Computed values

We ran HSE12s on the In(Mg) defect (site 1 of 3) in tetragonal SrMg6Ga2 in P4/mmm, tetragonal (1 in 24) and found that its density of states within about 0.4 eV of the Fermi energy is 0.337 states/eV per atom.

We ran HSE12 on a neutral In vacancy (site 2 of 2) in In3Al2N5 in Imm2 (30-atom cell) and found that its computed largest spacing between adjacent energy levels near the Fermi level is 1.596 eV, its computed HOMO-LUMO energy gap ΔEHL is 1.596 eV, its total spin magnetic moment of the cell is 3 μ_B and its highest spin moment of any atom is 0.754 μ_B. Experimentally, Al0.40In0.60N (alloy, P63mc) has an optical gap of 2.3 eV (film, 298 K, apparent gap, high residual carrier concentration, optical transmittance).

When a neutral Ga-on-Al antisite (site 3 of 3) in GaAl3N4 in Cc (32-atom cell) is calculated with DFT (PBEsol), the computed largest spacing between adjacent energy levels near the Fermi level is 3.180 eV and the computed HOMO-LUMO energy gap ΔEHL is 3.180 eV. When Al0.75Ga0.25N (alloy, wurtzite, P63mc) is measured, the band gap is 5.25 eV (film, 300 K, deep-UV photoluminescence).

When YSc2O4 in Cmcm is calculated with DFT-LDA, the density of states within about 0.4 eV of the Fermi energy is 0.258 states/eV per atom.

We ran r2SCAN+rVV10 on Ca2Ni2Zn in Immm and found that its density of states within about 0.4 eV of the Fermi energy is 0.514 states/eV per atom.

When the Mn(Ru) defect (site 1 of 2) in monoclinic Ba4LaRu3O12 in C2/m, monoclinic (1 in 6) is calculated with r2SCAN meta-GGA, the density of states within about 0.4 eV of the Fermi energy is 0.238 states/eV per atom, the spin polarization near the Fermi level is -61.77 %, the total spin magnetic moment of the cell is 13 μ_B and the highest spin moment of any atom is 2.522 μ_B.

We ran r2SCAN meta-GGA on the monoclinic MgCd3Te4 (010) surface in Cm, monoclinic (11.5 Å film) and found that its ionization energy is 5.74 eV.

When Pt substituting for Ir (next to 6 Ir, 2 Ru and 5 Si) in RuIr3Si2 in Pmc21 (1 in 12) is calculated with HSE06 hybrid DFT, the density of states within about 0.4 eV of the Fermi energy is 0.272 states/eV per atom.

We ran DFT (PBEsol) on tetragonal CaMn4Ge6 in I-42m, tetragonal and found that its S-wave velocity of the polycrystalline material is 2.995 km s⁻¹ and its θD from elastic constants is 396.4 K.

When the Ag(Ga)^0 defect in tetragonal Sc2AgGa in P4/mmm, tetragonal (32-atom cell) is calculated with vdW-DF2, the density of states within about 0.4 eV of the Fermi energy is 0.904 states/eV per atom.

We ran DFT (PBEsol) on the v(O)^0 defect (site 1 of 2) in tetragonal Ba2CaRuO6 in I4/m, tetragonal (30-atom cell, from the pure elements) (remark: not the ground state) and found that its formation energy is 2.53 eV.

We ran HSE06 hybrid DFT on the B(C)^0 defect in rhombohedral NpB2C in R-3m, rhombohedral (24-atom cell, from the pure elements) (remark: doubtful: it includes the strain energy of another functional's geometry) and found that its formation energy is 0.71 eV.

We ran HSE06 hybrid DFT on a neutral Pd-on-In antisite in Mg5Pd4In4 in P-1 (26-atom cell, from the pure elements) (remark: doubtful: it includes the strain energy of another functional's geometry) and found that its formation energy is -0.41 eV.

We ran DFT (PBEsol) on the (001) surface of NiCu in C2/m (7.7 Å film) and found that its surface energy is 2.38 J/m².

We ran MACE-MPA-0 (machine-learned potential) on the Heusler ScCu2Al (110) surface (4.3 Å film) and found that its surface energy is 1.31 J/m².

When the tetragonal MgY2S3 (110) surface in I4/mmm, tetragonal (10.7 Å film) is calculated with DFT (PBEsol), the computed energy band gap is 0.00 eV.